Calculated properties

Compound, Space group, System, Functional, Remark, Result, measured
ordered AgTa0.5Nb0.5O3, "R3, rhombohedral", +3% biaxial strain in the (0001) plane, DFT-HSE06, -, theoretical band gap 3.49 eV, -
ThTi2O6, "C2/c, monoclinic", -, r²SCAN+rVV10, -, hole mass (harmonic mean over directions) 2.351 m_e, -
ordered Ge0.25Si0.75O2, "R3m, rhombohedral", -, DFT-PBE, -, theoretical band gap 4.74 eV, -
Sr4TiV2O10, "I4/mmm, tetragonal", -, PBE+U, -, lattice constant a 3.968 Å; lattice constant c 27.81 Å, -
RbCl, "Pm-3m, cubic", -2.4% biaxial strain in the (110) plane, rSCAN, -, "energy relative to the unstrained cell 5.904 meV/atom; mean in-plane stress, positive in tension -1.176 GPa", -
fluorite TiO2, Fm-3m, -, DFT-PBE, -, energy relative to the rutile structure 268.4 meV/atom, -
InAl2BN4, "P3m1, trigonal", -, DFT-PBEsol, -, theoretical smallest direct gap 1.073 eV, -
CsKMgS2, "P-4m2, tetragonal", -, DFT-PBEsol, -, density 2.902 g/cm³; mean distance to the nearest neighbour 2.863 Å; lattice constant a 4.661 Å; lattice constant c 6.858 Å; mean distance from the S site to its 2 nearest neighbours 2.641 Å, -
ordered In2Si0.5Ge1.5O7, "R-3m, rhombohedral", -1% uniaxial strain along [1-100], DFT-PBE, -, mean transverse strain 0.337 %, -
Hf2ZrO6, "I4/mmm, tetragonal", -, DFT-PBE, -, theoretical band gap 3.57 eV, -
In2AlAs3, "I-4m2, tetragonal", -, DFT-PBEsol, -, formation energy -0.26 eV/atom, -
MgZn2O3, Cm, -2% uniaxial strain along [010], HSE06@PBE, -, theoretical band gap 3.11 eV, "MgZn2O3 (alloy, P63mc): band gap 3.99 eV (film, optical transmission)"
GaAl2B3Sb6, "P3m1, trigonal", -, MACE-MPA-0 (machine-learned potential), -, volume 23.7 Å³/atom, -
ordered GaTe0.25Se0.5S0.25, "P3m1, trigonal", P3m1 order with 12% unlike pairs, r²SCAN+D4, doubtful: it includes the strain energy of another functional's geometry, energy relative to the P3m1 order with 25% unlike pairs -0.364 meV/atom, -
CsCl-type RuSi, Pm-3m, -, DFT (LDA), -, density of states within about 0.2 eV of the Fermi level 0.117 states/eV per atom; energy relative to the P213 structure -12.92 meV/atom, -
InBiGaAlSb4, Aem2, -2% biaxial strain in the (100) plane, DFT-PBEsol, -, "density of states within about 0.4 eV of the Fermi level 0.277 states/eV per atom; energy relative to the unstrained cell 4.881 meV/atom; mean in-plane stress, positive in tension -1.061 GPa", -